Mg2Sc2Rh3 (R-3m) / DFT (PBEsol) / wavenumber of the lowest-lying optical phonon at the Brillouin zone centre (negative if imaginary) 98.04 cm-1 / phonon-limited basal-plane resistivity at 300 K 13.24 μΩ·cm / c-axis resistivity due to electron-phonon scattering at 300 K 9.679 μΩ·cm / λ_ep 0.161 / electron mean free path λ (300 K) 14.94 nm
GaCa3O (Pm-3m) / vdW-DF3-opt1 / near-Fermi-level density of states (DOS, window half-width ≈ 0.4 eV) 0.588 states/eV per atom
SrSc2TiO6 (P-3m1) / DFT-LDA / cell volume per atom 12.4 Å3/atom
GaBNAs (P-6m2), under an applied pressure of 1 GPa / rev-vdW-DF2 (remark: without LO-TO splitting) / highest Γ-point phonon frequency 914 cm-1
CdCaK2Sb2 (P-4m2), uniaxial [100] strain of +1.2% / HLE17 / theoretical direct gap E_g,dir 1.169 eV
NiCoGeSi (Pmn21) / HSE03+SOC (remark: doubtful) / near-Fermi-level density of states (DOS, window half-width ≈ 0.2 eV) 0.199 states/eV per atom
orthorhombic InLaO3 (Pnma) / r2SCAN meta-GGA / wavenumber of the lowest-lying optical phonon at the Brillouin zone centre (negative if imaginary) 74.91 cm-1 / mean high-frequency relative permittivity 4.478 / polarization-averaged long-wavelength refractive index 2.116
TlBiS2 (R-3m), at 0.5 GPa / HSE06 hybrid DFT / theoretical direct gap E_g,dir 0.871 eV; vs experiment: TlBiS2 (R-3m) at ambient pressure: band gap = 0.4 eV
Mg2CuPd (P4/mmm) / HSE06 hybrid DFT / cell volume per atom 15.8 Å3/atom
Zn3CdMgSe5 (R3m) / r2SCAN meta-GGA / electron band mass 0.14 m_0
CaHfN2 (P4/nmm) / r2SCAN+SOC / ΔE_f -1.62 eV/atom
GaIn3Te2Se2 (R3m) / rVV10 / single-crystal elastic constant C44 9.38 GPa / Poisson's ratio (Voigt–Reuss–Hill average) 0.286
AuY2O2 (I4/mmm) / HSE06 hybrid DFT / near-Fermi-level density of states (DOS, window half-width ≈ 0.2 eV) 0.142 states/eV per atom / shear modulus (VRH average) 36.87 GPa / E_Hill 97.23 GPa / single-crystal elastic constant C11 160.6 GPa / single-crystal elastic constant C12 79.98 GPa / single-crystal elastic constant C13 46.54 GPa
CsIF6 (R-3m) / DFT (PBEsol) (remark: doubtful) / electron band mass 2.87 m_0
FeCu2In4 (I4/mmm) / PET-OMat-S (machine-learned potential) (remark: not the ground state; without LO-TO splitting) / highest Γ-point phonon frequency 202 cm-1
Ga2AlP2N (I-4m2) / r2SCAN meta-GGA / electron band mass 0.20 m_0
Rb2SCl6 (Fm-3m) / B1WC / theoretical band gap E_g 3.04 eV
HP1-SiS2 (P21/c), +2.4% uniaxial strain along [010] / rVV10 (remark: without LO-TO splitting) / highest Γ-point phonon frequency 567 cm-1; vs experiment: unstrained SiS2 (bulk chain structure of edge-sharing tetrahedra, Ibam): highest zone-centre phonon = 630 cm⁻¹ (Raman)
In2Au5Ag (I4/mmm) / DFT (PBEsol) (remark: without LO-TO splitting) / highest Γ-point phonon frequency 153 cm-1
Bi3GaMn2 (P-4m2) / HSE06 hybrid DFT / wavenumber of the lowest-lying optical phonon at the Brillouin zone centre (negative if imaginary) 12.97 cm-1
B2 RuAl (Pm-3m), +0.75% biaxial strain in the (110) plane / r2SCAN meta-GGA / density 7.943 g cm⁻³ / mean nearest-neighbour (NN) spacing 2.580 angstrom / d_min(Ru–first shell) 2.580 angstrom / longest Ru bond length in the first coordination shell 2.602 angstrom / (110) out-of-plane strain -0.523 %; vs experiment: unstrained RuAl (B2, Pm-3m): density = 7.95 g/cm³
GaPbTlCl6 (P3) / MGGAC / hole effective mass (harmonic mean over directions) 2.714 m_0
TlNa2KBrCl3 (Pm) / SCAN / theoretical band gap E_g 3.93 eV
ordered Ba0.5Ca0.5O (P4/mmm) / r2SCAN meta-GGA (remark: without LO-TO splitting) / highest Γ-point phonon frequency 358 cm-1